Computed values

Sr2InTaO6 (space group Fm-3m, cubic) by DFT (PBEsol) → V/N 13.6 Å3/atom; vs experiment: volume = 13.84 Å³/atom (diffraction)
AlB2 (aluminum diboride) (space group P6/mmm, hexagonal) by DFT (PBEsol) → V/N 8.5 Å3/atom
β-molybdenum digermanide by r2SCAN+SOC → V/N 15.0 Å3/atom; vs experiment: MoGe2 (Pnma): volume = 15.65 Å³/atom (diffraction)
Cs2KRbPt2C4 (space group Cm, monoclinic), -2% biaxial strain in the (010) plane by PET-OMat-S (machine-learned potential) → V/N 27.4 Å3/atom
CaAu2Si (space group R-3m) by HSE12s → V/N 21.3 Å3/atom
CsCl-type iron monoaluminide by DFT (r2SCAN) → V/N 11.6 Å3/atom; vs experiment: volume = 12.32 Å³/atom (diffraction)
K2CdSnS4 (space group C2, monoclinic) by r2SCAN+D3(BJ)-ATM → V/N 27.9 Å3/atom
MgCoMn3O8 (space group P6_3mc, hexagonal) by DFT (r2SCAN) (remark: not the ground state) → V/N 10.1 Å3/atom
LiFeO2 (lithium iron(III) oxide) (space group P2/c, monoclinic) by r2SCANh → V/N 8.9 Å3/atom
Mg2ZnO3 (space group Cmcm, orthorhombic) by rigid-ion Morse (force field) → V/N 11.1 Å3/atom
zincblende strontium oxide (space group F-43m, cubic) by rigid-ion Morse (force field) → V/N 23.2 Å3/atom; vs experiment: SrO (Fm-3m): volume = 14.99 Å³/atom (diffraction)
Ba2Pt2Zn (space group R-3m, rhombohedral) by r2SCAN+rVV10 → V/N 33.0 Å3/atom
Al2ZrO5 (space group Cmcm, orthorhombic), -1% biaxial strain in the (001) plane by DFT (r2SCAN) → V/N 11.1 Å3/atom
HgZn3S4 (space group P-43m, cubic) by DFT-LDA → V/N 20.1 Å3/atom
Ca2O2Cl3 (space group C2/m, monoclinic), -1% uniaxial strain along [100] by MACE-MPA-0 (machine-learned potential) (remark: doubtful: it relaxed to a cell whose proportions differ from the given one's by over 8%) → V/N 22.4 Å3/atom
ScFeO3 (space group Amm2) by DFT (PBEsol) (remark: not the ground state) → V/N 12.3 Å3/atom